* Ti2Rh2Co3Ni (Fmmm): DFT (PBEsol) longitudinal acoustic velocity (polycrystalline average) 6.660 km/s, transverse elastic wave velocity in the polycrystal 3.709 km/s, Debye temperature Θ$_{D}$ from the average sound velocity 537.3 K
* monoclinic KLi$_{2}$SbSe$_{3}$S (Cm): DFT (PBEsol) longitudinal acoustic velocity (polycrystalline average) 3.331 km/s, transverse elastic wave velocity in the polycrystal 1.828 km/s, Debye temperature Θ$_{D}$ from the average sound velocity 205.4 K
* orthorhombic Ti$_{6}$Mn$_{3}$Tl$_{2}$In (Cmmm): DFT (PBEsol) (remark: doubtful: it relaxed to a cell whose proportions differ from the given one's by over 8%) longitudinal acoustic velocity (polycrystalline average) 4.813 km/s, transverse elastic wave velocity in the polycrystal 2.440 km/s, Debye temperature Θ$_{D}$ from the average sound velocity 324.0 K
* NaAg3HfS4 (P-43m): MACE-MPA-0+D3(BJ) (machine-learned potential) longitudinal acoustic velocity (polycrystalline average) 3.256 km/s, transverse elastic wave velocity in the polycrystal 1.608 km/s, Debye temperature Θ$_{D}$ from the average sound velocity 185.0 K
* cubic TiRhP (F$\bar{4}$3m): PET-OMat-S (machine-learned potential) longitudinal acoustic velocity (polycrystalline average) 6.145 km/s, transverse elastic wave velocity in the polycrystal 2.893 km/s, Debye temperature Θ$_{D}$ from the average sound velocity 385.6 K
* half-Heusler LuNiSb (F$\bar{4}$3m), at p = 4 GPa: PET-OMAD-S (machine-learned potential) longitudinal acoustic velocity (polycrystalline average) 4.259 km/s, transverse elastic wave velocity in the polycrystal 2.388 km/s, Debye temperature Θ$_{D}$ from the average sound velocity 295.8 K; vs expt.: LuNiSb (F-43m) at ambient pressure: longitudinal speed of sound 4.5 km/s (polycrystal, 295 K, ultrasonic pulse measurement), transverse speed of sound 2.585 km/s (polycrystal, 295 K, ultrasonic pulse measurement)
* MoNbNi (Ima2): DFT (PBEsol) longitudinal acoustic velocity (polycrystalline average) 6.304 km/s, transverse elastic wave velocity in the polycrystal 3.289 km/s, Debye temperature Θ$_{D}$ from the average sound velocity 449.7 K
* B2 RuAl (Pm-3m): PET-OMAD-S (machine-learned potential) longitudinal acoustic velocity (polycrystalline average) 6.453 km/s, transverse elastic wave velocity in the polycrystal 3.499 km/s, Debye temperature Θ$_{D}$ from the average sound velocity 492.4 K
* cubic Ba$_{2}$ZnGe (Fm$\bar{3}$m): SevenNet-0 (machine-learned potential) longitudinal acoustic velocity (polycrystalline average) 2.473 km/s, transverse elastic wave velocity in the polycrystal 1.249 km/s, Debye temperature Θ$_{D}$ from the average sound velocity 128.9 K
* cubic Bi$_{2}$Ir (Fm$\bar{3}$m): PET-OMAD-S (machine-learned potential) longitudinal acoustic velocity (polycrystalline average) 3.276 km/s, transverse elastic wave velocity in the polycrystal 1.525 km/s, Debye temperature Θ$_{D}$ from the average sound velocity 175.9 K
* cubic LiZrPdGa (F$\bar{4}$3m): PET-OMAD-S (machine-learned potential) longitudinal acoustic velocity (polycrystalline average) 4.882 km/s, transverse elastic wave velocity in the polycrystal 2.459 km/s, Debye temperature Θ$_{D}$ from the average sound velocity 329.7 K
* orthorhombic Co$_{5}$Al (Cmmm): DFT (PBEsol) longitudinal acoustic velocity (polycrystalline average) 6.330 km/s, transverse elastic wave velocity in the polycrystal 3.303 km/s, Debye temperature Θ$_{D}$ from the average sound velocity 498.6 K
* triclinic ordered ZnSn$_{0.5}$Si$_{0.5}$Sb$_{0.5}$P$_{1.5}$ (P1): DFT (PBEsol) longitudinal acoustic velocity (polycrystalline average) 5.221 km/s, transverse elastic wave velocity in the polycrystal 2.950 km/s, Debye temperature Θ$_{D}$ from the average sound velocity 346.9 K
* monoclinic ordered Al$_{0.25}$In$_{0.75}$P$_{0.25}$As$_{0.25}$Sb$_{0.5}$ (Cm): MACE-MPA-0 (machine-learned potential) longitudinal acoustic velocity (polycrystalline average) 4.024 km/s, transverse elastic wave velocity in the polycrystal 2.087 km/s, Debye temperature Θ$_{D}$ from the average sound velocity 223.4 K
* rhombohedral CoNi$_{3}$Te$_{8}$ (R$\bar{3}$): DFT (PBEsol) longitudinal acoustic velocity (polycrystalline average) 4.408 km/s, transverse elastic wave velocity in the polycrystal 2.435 km/s, Debye temperature Θ$_{D}$ from the average sound velocity 294.4 K
* cubic lithium tetraselenophosphate (Li$_{3}$PSe$_{4}$) (P$\bar{4}$3m): PET-OMAD-S (machine-learned potential) longitudinal acoustic velocity (polycrystalline average) 2.244 km/s, transverse elastic wave velocity in the polycrystal 1.065 km/s, Debye temperature Θ$_{D}$ from the average sound velocity 114.7 K